Computed values

Within GW (G0W0@HSE06), La6MoO12 [R-3] is found to have a calculated Eg (direct) of 4.516 eV.
Within rev-vdW-DF2, Se [C2/c] (at 2 GPa) is found to have a calculated Eg (direct) of 0.324 eV. Experimentally, Se (P3221) at ambient pressure has a smallest direct gap of 1.95 eV (at an unstated temperature).
Within DFT (PBEsol), Cs2KGaF6 [#225] is found to have a calculated Eg (direct) of 6.327 eV.
Within r2SCANh, CF2OS [#14] is found to have a calculated Eg (direct) of 4.708 eV.